Computed values

C2Cr2V (Cmcm, orthorhombic) | GGA-PBE | cell parameter a 2.843 Å | b-axis length 9.170 Å | length of lattice vector c 7.094 Å; vs experiment: a = 2.854, b = 9.284, c = 6.999 Å (diffraction, on the paper's own axes)
C2N3Nb4Ti (P-6m2, hexagonal) | GGA-PBE | calculated density 7.312 g cm⁻³ | average nearest-neighbor distance ⟨dNN⟩ 2.215 Å | cell parameter a 2.994 Å | length of lattice vector c 14.20 Å | avg. NN distance at the Ti site (6 neighbors) 2.231 Å
InSb (Pmmn, orthorhombic), -2.25% [100] uniaxial strain | LAK (remark: doubtful) | mean carrier speed at the Fermi energy 11.56 10⁵ m/s
BrGa2P (P4/mmm, tetragonal) | GGA-PBE | atomic volume 21.5 Å³/atom
S3Sb2, nanosheet, both in-plane lattice constants changed by +2% | PET-OMAD-S+D3(BJ) (machine-learned potential) | strain energy Es 4.341 meV atom⁻¹ | average in-plane stress σ2D (+ tensile, − compressive) 1.302 N/m
AlNbO4 (P-4m2) | GW (G0W0 from PBE) | theoretical minimum direct band gap 3.376 eV
CdHgSeTe (P3m1, trigonal) | MACE-MPA-0 (machine-learned potential) | elastic stiffness c44 11.17 GPa | isotropic Poisson ratio (VRH) 0.342 | polycrystalline longitudinal sound velocity 2.899 km s⁻¹ | transverse sound velocity vt of the polycrystalline aggregate 1.422 km s⁻¹ | Debye temperature (elastic) 147.3 K
CoCuAl5 (Cm), +0.5% biaxial strain in the (010) plane | GGA-PBEsol | longest Al–neighbour distance in the first coordination sphere 3.070 Å | εzz (z normal to the (010) plane) -0.535 %
NSeTa (P21/c, monoclinic) | r²SCAN | N(E) within ~0.4 eV of EF 0.109 states/eV per atom
La2PtSi6 (Amm2, orthorhombic) | GGA-PBE (remark: doubtful: it includes the strain energy of another functional's geometry) | formation energy -0.49 eV atom⁻¹
YScAlN3 (P2/c), at 15 GPa | GGA-PBEsol | cell parameter a 7.593 Å | b-axis length 6.199 Å | length of lattice vector c 5.403 Å | calculated density 5.299 g cm⁻³ | average nearest-neighbor distance ⟨dNN⟩ 2.123 Å | shortest Al–neighbor distance in the first coordination shell 2.026 Å
rock-salt AsGa | GFN1-xTB (tight binding) | B0 68 GPa; vs experiment: AsGa (F-43m): bulk modulus 75.5 GPa
AgAu7Ni5Sb3 (Amm2, orthorhombic) | r2SCAN+rVV10 | N(E) within ~0.4 eV of EF 0.602 states/eV per atom
Pb2HgSe3 (P-3m1) | LDA (remark: doubtful: the cell is unstable against strain in DFT) | B0 64 GPa
In6N5P (P3m1, trigonal), (0001) plane strained biaxially by -0.8% | LDA | theoretical energy gap 0.00 eV
Ni3Ga2Sn2 (Cm) | PW91 | N(E) within ~0.2 eV of EF 0.479 states/eV per atom
InGaBN3 (Cm) | GGA-PBEsol | CBM effective mass 0.21 m_e
face-centered cubic Ti | rev-vdW-DF2 | atomic volume 16.9 Å³/atom; vs experiment: Ti (P63/mmc): volume 17.66 Å³/atom (diffraction)
Sn (Pm-3m, cubic) | GGA-PBEsol | N(E) within ~0.2 eV of EF 0.559 states/eV per atom | mean carrier speed at the Fermi energy 13.37 10⁵ m/s
Ge4Pb3Si (P3m1, trigonal) | PET-OMat-S (machine-learned potential) | formation energy 0.27 eV atom⁻¹
GeO4Zr (Cmmm, orthorhombic), +1% [010] uniaxial strain | PET-MAD-S 1.6 (machine-learned potential) | atomic volume 11.2 Å³/atom; vs experiment: unstrained GeO4Zr (I41/a): volume 10.41 Å³/atom (diffraction)
Pb2S2TeZn (I4mm, tetragonal), at a pressure of 3 GPa | GGA-PBE | volumetric strain -6.609 %
As2BGa (P3m1, trigonal) | CHGNet 0.3.0 (machine-learned potential) | atomic volume 18.1 Å³/atom
WNb2Mo3Co7 (R3m) | SevenNet-l3i5 (machine-learned potential) | elastic stiffness c44 68.28 GPa | isotropic Poisson ratio (VRH) 0.334 | polycrystalline longitudinal sound velocity 5.791 km s⁻¹ | transverse sound velocity vt of the polycrystalline aggregate 2.891 km s⁻¹ | Debye temperature (elastic) 409.9 K
Cs2Zn3N2Te (P6/mmm) | GGA-PBEsol | CBM effective mass 0.23 m_e
AsFeNa (P4/nmm, tetragonal), (001) plane strained biaxially by +2.4% | GGA-PBEsol | N(E) within ~0.2 eV of EF 0.484 states/eV per atom | strain energy Es 7.410 meV atom⁻¹ | average in-plane stress (σxx + σyy)/2 (tensile > 0) 2.956 GPa
CrNbO4 (Cmmm, orthorhombic) | r²SCAN (remark: doubtful: it includes the strain energy of another functional's geometry) | formation energy -2.72 eV atom⁻¹
MgSnN2 (P3m1) | PET-MAD-S 1.6 (machine-learned potential) | minimum optical phonon frequency ω_min at the Γ point (imaginary modes negative) 140.8 cm^-1
AlBi2Ga (P3m1, trigonal), -2.4% [0001] uniaxial strain | GGA-PBE | minimum optical phonon frequency ω_min at the Γ point (imaginary modes negative) 25.01 cm^-1
Te2W, nanosheet, both in-plane lattice constants changed by +0.8% | Stillinger-Weber (force field) | minimum optical phonon frequency ω_min at the Γ point (imaginary modes negative) 111.2 cm^-1
F6K2Rh (P-3m1, trigonal) | r2SCAN+D3(BJ)-ATM | largest single-site spin moment (m_max) 0.588 μ_B
AgFeLiTe2 (C2/m, monoclinic) | GGA-PBEsol (remark: not the ground state) | N(E) within ~0.2 eV of EF 0.924 states/eV per atom | near-EF spin polarization -68.44 % | largest single-site spin moment (m_max) 2.855 μ_B